formula	symmetry	system	experiment	theory	remark	calculated direct band gap [eV]
barium zincate	P3₁21	-3.6% axial strain along [0001] at fixed cross-section	-	HSE	-	4.191
AuIrS₂	R3̄m	-	-	GGA-PBEsol	-	1.343
Ag2HgGeTe4	I-42m	-	-	HSE	-	0.209
MgPb₂I₆	C2/m	under uniaxial strain of -3% in the [010] direction	-	GLLB-SC	-	4.105
strontium peroxide	Immm	-	-	DD-r2SCANH	-	6.123
BaHfSb₂O₈	C2/m	-	-	GW (G0W0@HSE06)	-	5.426
BaAl2O4	C2	-3.6% uniaxial strain along [001], other dimensions held	BaAl2O4 (P63): optical gap 6.5 eV (roughly, at 10 K, by ultraviolet excitation spectroscopy, on a powder)	HSE	-	6.245
ZnAl₂SnP₄	I4̄2m	at the lattice parameters of ZnAl₂SnAs₄	-	HSE	-	1.953
Sc₂AlN₃	P3̄m1	-	-	GW (G0W0@HSE06)	-	3.388
CsAlSe₃	Cc	-0.8% equibiaxial strain in (001)	-	r²SCAN	-	2.213
Cu2HgSnS4	I-42m	-2.4% uniaxial strain along [100], other dimensions held	unstrained Cu2HgSnS4 (I-42m): band gap 0.83 eV (powder, UV/Vis/NIR diffuse reflectance)	r²SCAN	doubtful: the gap is so narrow that the bands may be crossed or inverted	0.022
2H-SiC	P63mc	-	SiC (3C, F-43m): smallest direct gap 5.8 eV (X5v-X1c critical point transition, assigned with band calculation, reflectivity)	TASK	-	5.081
ScSeCl	Pmmn	-	-	r2SCAN+rVV10+SOC	-	1.702
GaSeCl	P2₁/m	-	-	HSE06+D3	-	3.560
Sr₄Se₂BrCl₃	Cm	-	-	GW (G0W0@r2SCAN)	-	5.513
CaTlO₆I	P312	-	-	CAM-B3LYP	-	6.378
Mo₄SeTe₇	Cm	-	-	GW (G0W0@HSE06)	-	1.420
AlBAs₂	P4̄m2	-3% equibiaxial strain in (100)	-	HSE12s	-	0.679
scheelite SrWO4	I41/a	+1.6% uniaxial strain along [110], other dimensions held	-	HSE	-	6.048
Be2Zn2STe3	P-4m2	-	-	DD-RSH-CAM	-	2.532
Cu₂Ga₂SeSTe₂	C2	-	-	r²SCAN	-	0.615
La₂CCl₂	P3̄m1	-	-	HISS	-	1.395
LaYSe₃	Pnma	-	-	mBEEF	-	2.353
SrLaAuSTe₂	Cmcm	-	-	HISS	-	1.716